## TlGaCl₅F (P1)
GGA-PBEsol results
remark: doubtful
one-third of the trace of the high-frequency dielectric tensor: 5.077
n_∞ (orientational average): 2.253

## zinc-blende AlP (F-43m), +1.5% shear strain between [110] and [001]
DFT-LDA results
one-third of the trace of the high-frequency dielectric tensor: 8.419
n_∞ (orientational average): 2.902
experimental value: unstrained AlP (F-43m): electronic permittivity 7.5 (300 K); unstrained AlP (zincblende, F-43m): refractive index 3 (298 K)

## FrTl₂NbSeS₃ (Cm)
GGA-PBEsol results
one-third of the trace of the high-frequency dielectric tensor: 6.268
n_∞ (orientational average): 2.504

## AgAlTe2 (I-42d), -1.6% biaxial strain in the (110) plane
GGA-PBEsol results
remark: doubtful
one-third of the trace of the high-frequency dielectric tensor: 9.106
n_∞ (orientational average): 3.018

## Rb2Cd2OSe2 (C2/m)
r²SCAN results
one-third of the trace of the high-frequency dielectric tensor: 4.529
n_∞ (orientational average): 2.128

## Mg₂CdZnS₄ (Cm)
GGA-PBEsol results
one-third of the trace of the high-frequency dielectric tensor: 5.049
n_∞ (orientational average): 2.247

## LaLuCu₂O₂Se₂ (P4mm)
GGA-PBEsol results
remark: doubtful
one-third of the trace of the high-frequency dielectric tensor: 8.601
n_∞ (orientational average): 2.933

## InBi₃Ta₄O₁₆ (P1)
r2SCAN+D3(BJ)-ATM results
one-third of the trace of the high-frequency dielectric tensor: 5.465
n_∞ (orientational average): 2.338

## Ra₂SrCaBr₈ (C2/m)
GGA-PBEsol results
one-third of the trace of the high-frequency dielectric tensor: 3.461
n_∞ (orientational average): 1.861

## magnesium metasilicate (Ibam)
r2SCAN+D3(BJ)-ATM results
one-third of the trace of the high-frequency dielectric tensor: 2.292
n_∞ (orientational average): 1.514
experimental value: MgSiO3 (Pbca): electronic permittivity 2.69 (along b, 60 K, polarised infrared reflectance); MgSiO3 (enstatite): refractive index 1.65 (approximate average index)

## AgCd2AlSe4 (I-4), at 2 GPa
GGA-PBEsol results
remark: doubtful
one-third of the trace of the high-frequency dielectric tensor: 7.755
n_∞ (orientational average): 2.785

## Cs₂PbZn₂S₄ (C2/m)
GGA-PBEsol results
one-third of the trace of the high-frequency dielectric tensor: 5.832
n_∞ (orientational average): 2.415

## HfNb₂O₇ (Pa3̄), in the unit cell of HfV₂O₇
GGA-PBEsol results
one-third of the trace of the high-frequency dielectric tensor: 3.691
n_∞ (orientational average): 1.921
birefringence (n_e − n_o): 0.000

## Cd₂HgZnS₄ (Pmm2)
GGA-PBEsol results
remark: doubtful
one-third of the trace of the high-frequency dielectric tensor: 7.416
n_∞ (orientational average): 2.723

## Sr₂LaNbO₆ (C2/m), in the unit cell of Ba₂LaNbO₆
GGA-PBEsol results
one-third of the trace of the high-frequency dielectric tensor: 4.696
n_∞ (orientational average): 2.167

## RbCs₂P (Fm3̄m)
GGA-PBEsol results
remark: doubtful
one-third of the trace of the high-frequency dielectric tensor: 7.567
n_∞ (orientational average): 2.751

## cadmium stannate (C2/m)
GGA-PBEsol results
remark: doubtful
one-third of the trace of the high-frequency dielectric tensor: 5.900
n_∞ (orientational average): 2.429

## K₃BAs₂ (C2/c)
r²SCAN results
one-third of the trace of the high-frequency dielectric tensor: 4.301
n_∞ (orientational average): 2.074

## Sc3CuO6 (P-1), -1.5% biaxial strain in the (010) plane
r2SCAN+D3(BJ)-ATM results
remark: doubtful
one-third of the trace of the high-frequency dielectric tensor: 6.116
n_∞ (orientational average): 2.473

## CsAlSeS (Ama2)
r²SCAN results
one-third of the trace of the high-frequency dielectric tensor: 3.176
n_∞ (orientational average): 1.782

## NaScBi2O6 (R3), +3% biaxial strain in the (0001) plane, other dimensions held
GGA-PBEsol results
remark: doubtful
one-third of the trace of the high-frequency dielectric tensor: 7.523
n_∞ (orientational average): 2.743

## Ba2La4SO7 (R3m)
r²SCAN results
one-third of the trace of the high-frequency dielectric tensor: 3.959
n_∞ (orientational average): 1.990
birefringence (n_e − n_o): 0.035

## SrPb₃S₄ (R3̄m), ε_[11̄00] = +1%, uniaxial
r²SCAN results
remark: doubtful
one-third of the trace of the high-frequency dielectric tensor: 9.123
n_∞ (orientational average): 3.020

## RbSnAlF₆ (P1)
SG4 results
one-third of the trace of the high-frequency dielectric tensor: 2.443
n_∞ (orientational average): 1.563